Crystal, Symmetry, System, Method, Remark, Result, lab value
MoGa3Al12Sb15P, R3m, -, r2SCAN+rVV10, -, formation enthalpy -0.16 eV per atom, -
Mg3Zn12GeF32, C2, -, DD-r2SCANH with spin-orbit coupling, -, calculated VBM–CBM gap 7.15 eV, -
Mg4Hf7N12 (magnesium hafnium nitride), C2, (150) facet, DFT (r2SCAN), -, surface energy γ 1.79 J m⁻², -
perovskite yttrium scandate, -, -, hybrid DFT (HSE06), -, calculated minimum direct band gap 6.37 eV; theoretical density 4.95 g cm⁻³; energy relative to competing phases 30 meV atom⁻¹, "density = 4.931 g/cm³ (perovskite, from unit-cell volume)"
RbPaSb2 (rubidium protactinium antimonide), R-3m, -, hybrid DFT (HSE06), -, calculated VBM–CBM gap 1.41 eV, -
Ba2Si5N8, Pmn21, (101) surface, DFT (r2SCAN), perhaps lowered by a distortion, surface energy γ 1.78 J m⁻², -
lanthanum oxynitrate (LaO(NO3)), P-62c, -, DFT (r2SCAN), -, bulk modulus B 80 GPa, -
RbBaCuSnSe4, I-4, -, hybrid DFT (HSE06), -, calculated minimum direct band gap 1.60 eV; calculated E_gap with SO coupling 1.59 eV; theoretical density 4.91 g cm⁻³; energy relative to competing phases 54 meV atom⁻¹, -
pyrochlore lanthanum hafnate, Fd-3m, -, hybrid DFT (HSE06), -, calculated minimum direct band gap 6.00 eV, -
ScZrN2 (scandium zirconium nitride), Cmmm, -, DFT-PBEsol, -, theoretical density 5.95 g cm⁻³; energy relative to competing phases 9 meV atom⁻¹; electronic density of states at the Fermi level N(EF) 0.21 per eV per atom, -
SrCu2Si2, I4/mmm, -, DFT-PBEsol, -, calculated VBM–CBM gap 0.00 eV, -
La8CuTe7 (lanthanum copper telluride), Fm-3m, -, r2SCAN+rVV10, -, magnetization M 0.00 Bohr magnetons per atom, -
Mg12Zn3TcTe16, I-43m, -, DFT (r2SCAN), the magnetic order is undecided, maximum magnetic moment on an individual atom 3.57 Bohr magnetons; magnetisation μ0M 0.06 T; energy of the lowest non-ferromagnetic order relative to the ferromagnetic state -1 meV per magnetic atom, -
GeSiSb2As2, Pbam, interstitial hydrogen, "the study of a defect (r2SCAN+rVV10, against HSE06's band edges)", -, "defect formation energy (DFE) with EF at the center of the band gap, under defect-favoring growth conditions 1.55 eV", -
Fe12GeSi8Te3, P4mm, -, DFT (r2SCAN), -, formation enthalpy -0.06 eV per atom, -
epsilon-molybdenum trioxide, -, -, hybrid DFT (HSE06), -, calculated minimum direct band gap 4.04 eV; calculated E_gap with SO coupling 3.06 eV, "MoO3 (Pnma): optical gap = 3.05 eV (approximate); MoO3 (orthorhombic alpha-MoO3, Pnma): smallest direct gap = 3.2 eV (nanostructure, diffuse reflectance spectroscopy)"
CaBe5N4 (calcium beryllium nitride), I-4, -, "a learned potential, harmonic, on a structure that the potential relaxed and DFT didn't", -, "minimum optical mode frequency at Γ from a machine-learning force field (MLFF, imaginary modes negative) 203 cm⁻¹; ML-potential frequency of the top Gamma-point phonon excluding the LO shift 952 cm⁻¹; MLIP-predicted frequency of the softest cell-doubling mode (negative for an unstable mode) 155 cm⁻¹; wavenumber of the largest imaginary mode from a machine-learned force field (written as negative, 0 if absent) 0 cm⁻¹; maximum phonon frequency (machine-learning potential) 1068 cm⁻¹; average phonon frequency from a machine-learning interatomic potential 571 cm⁻¹", -
Cd4Se3S, Pmn21, -, HSE06+D3, -, magnetization M 0.00 Bohr magnetons per atom, -
intermetallic Ru2MnSn, Cmcm, -, DFT (r2SCAN), -, magnetization M 0.00 Bohr magnetons per atom, -
W3TcAs8 (tungsten technetium arsenide), C2/m, -, DFT (r2SCAN), -, theoretical density 10.21 g cm⁻³; cohesion energy 4.52 eV per atom; electronic density of states at the Fermi level N(EF) 0.34 per eV per atom, -
LiCuAl2O4 (lithium copper aluminum oxide), P-3m1, (01-12) facet, DFT (r2SCAN), -, surface energy γ 1.12 J m⁻², -
NdZnAsO, P4/nmm, "gap: HSE06, wavelength: 589, thickness: 500", "r2SCAN with independent particles and HSE06's gap, at long wavelengths", -, index of refraction n(λ → ∞) at the independent-particle level 2.95; Δn(ω→0) in the IPA 0.191, -
Gd4LuSc3O12 (gadolinium lutetium scandium oxide), P-1, -, hybrid DFT (HSE06), -, calculated minimum direct band gap 5.47 eV; calculated E_gap with SO coupling 5.40 eV, -
PbSm2ZrO7 (lead samarium zirconium oxide), P2/c, (011) facet, DFT (r2SCAN), may be polar, surface energy γ 1.04 J m⁻², -